## CdHgSTe in R3m
PBEsol results
formation energy from the elements: -0.3 eV/atom

## AlInPAs in Pm
LAK results
remark: doubtful: it includes the strain energy of another functional's geometry
formation energy from the elements: -0.5 eV/atom

## InGa5As6 in Cm
PBE results
formation energy from the elements: -0.3 eV/atom

## Zr12Co2AlInSb2 in P-6
LDA results
remark: doubtful: it includes the strain energy of another functional's geometry
formation energy from the elements: -0.5 eV/atom

## BiSb3S3Te3 in Cm
PET-MAD-S 1.6+D3(BJ) (machine-learned potential) results
formation energy from the elements: -0.2 eV/atom

## ZrTiSi2 in Pmn21
MACE-MPA-0 (machine-learned potential) results
formation energy from the elements: -0.8 eV/atom

## MgZn2Cd3O6 in C2
SevenNet-0+D3(BJ) (machine-learned potential) results
formation energy from the elements: -1.4 eV/atom

## Ta2MoCo9 in R-3m
SevenNet-l3i5 (machine-learned potential) results
formation energy from the elements: -0.2 eV/atom

## Al4SbAs2P in P-42m
r2SCAN results
formation energy from the elements: -0.5 eV/atom

## hexagonal gallium telluride in P63/mmc
MACE-MPA-0 (machine-learned potential) results
remark: doubtful: it includes the strain energy of another functional's geometry
formation energy from the elements: -0.4 eV/atom
measured: GaTe (C2/m): formation enthalpy = -78 kJ/mol (298 K, calorimetry)

## SrAl3Ga in I-4m2
PBE results
formation energy from the elements: -0.3 eV/atom

## SbAs3 in R-3m
SevenNet-l3i5 (machine-learned potential) results
formation energy from the elements: 0.0 eV/atom

## 4H-silicon carbide in P63mc
PET-OMat-S (machine-learned potential) results
formation energy from the elements: -0.3 eV/atom
measured: formation enthalpy = -0.345 eV/atom (4H)

## In2Ga2S3Se in Pm
PBE+D3(BJ) results
remark: doubtful: it includes the strain energy of another functional's geometry
formation energy from the elements: -0.6 eV/atom

## Al3P2As in Cm
MACE-MPA-0 (machine-learned potential) results
formation energy from the elements: -0.6 eV/atom

## Pb2SnSeTe2 in Imm2
PBEsol results
formation energy from the elements: -0.4 eV/atom

## Mo2ZrTi2N5 in C2/m
r2SCAN+SOC results
remark: doubtful: it includes the strain energy of another functional's geometry
formation energy from the elements: -1.3 eV/atom

## Sn2GeTeSe5, isolated sheet
MACE-MPA-0 (machine-learned potential) results
formation energy from the elements: -0.2 eV/atom

## In4TeSeS2 in Pm
LDA results
remark: doubtful: it includes the strain energy of another functional's geometry
formation energy from the elements: -0.5 eV/atom

## Sc4AlN5 in I4/mmm
PBEsol results
formation energy from the elements: -1.9 eV/atom

## Cu2TlSe2 in I4/mmm
PBEsol results
formation energy from the elements: -0.2 eV/atom
measured: formation enthalpy = -118.6 kJ/mol, or -0.2459 eV/atom (298 K, EMF of cells with a Cu+ solid electrolyte)

## lithium tantalate in R-3c
SevenNet-l3i5 (machine-learned potential) results
formation energy from the elements: -2.7 eV/atom
measured: LiTaO3 (rhombohedral, R3c): formation enthalpy = -1416 kJ/mol (powder, 298 K, oxide melt solution calorimetry with thermochemical cycle)

## BiSb3Se2Te4 in Pm, isolated sheet, 1 layer
PBE+D3(BJ) results
formation energy from the elements: -0.1 eV/atom

## zinc-blende SnGe
PBE results
formation energy from the elements: 0.0 eV/atom